{"formula": "trigonal Pt4Te7", "sg": "P3m1, no. 156", "xc": "r2SCAN+rVV10", "mean atomic volume [Å^3/atom]": 27.0}
{"formula": "triclinic Nb4Na13O17", "sg": "P-1, no. 2", "xc": "DFT-r2SCAN", "mean atomic volume [Å^3/atom]": 12.1}
{"formula": "tetragonal SmLa2O4I", "sg": "P4/mmm, no. 123", "xc": "DFT-r2SCAN", "mean atomic volume [Å^3/atom]": 20.3}
{"formula": "K9Hg5TlTe5", "sg": "I-4", "xc": "DFT-r2SCAN", "mean atomic volume [Å^3/atom]": 35.4}
{"formula": "Ga2SeS", "sg": "P63mc", "xc": "HSEsol", "mean atomic volume [Å^3/atom]": 23.7}
{"formula": "CuF3", "sg": "Fd-3m", "xc": "DFT-r2SCAN", "mean atomic volume [Å^3/atom]": 15.4}
{"formula": "YAsO", "sg": "P4/nmm", "xc": "DFT-r2SCAN", "mean atomic volume [Å^3/atom]": 18.4}
{"formula": "cubic AlTb3Br3", "sg": "Pm-3m, no. 221", "xc": "r2SCAN+rVV10", "mean atomic volume [Å^3/atom]": 27.9}
{"formula": "rhombohedral Be3Ir5Si2", "sg": "R-3m, no. 166", "xc": "DFT-r2SCAN", "mean atomic volume [Å^3/atom]": 11.6}
{"formula": "tetragonal Al5Ga4Co10Mn", "sg": "I4/m, no. 87", "xc": "DFT-r2SCAN", "mean atomic volume [Å^3/atom]": 11.5}
{"formula": "trigonal Sr3Li2GeTe2", "sg": "P-3m1, no. 164", "xc": "r2SCAN+rVV10", "mean atomic volume [Å^3/atom]": 29.4}
{"formula": "La3Co4Si2B2Br", "sg": "Amm2", "xc": "DFT-PBEsol", "mean atomic volume [Å^3/atom]": 17.1}
{"formula": "monoclinic Al7ScO12", "sg": "Pc, no. 7", "xc": "DFT-r2SCAN", "mean atomic volume [Å^3/atom]": 8.9}
{"formula": "orthorhombic Na2O2", "sg": "Cmce, no. 64", "experiment": "Na2O2 (P-62m): volume = 12.48 Å³/atom (diffraction)", "xc": "DFT-PBEsol", "mean atomic volume [Å^3/atom]": 12.9}
{"formula": "rhombohedral Tl2S3", "sg": "R-3m, no. 166", "xc": "r2SCAN+rVV10", "mean atomic volume [Å^3/atom]": 23.2}
{"formula": "hexagonal Zr2Sc2CsN5", "sg": "P6_3/mmc, no. 194", "xc": "DFT-r2SCAN", "mean atomic volume [Å^3/atom]": 13.9}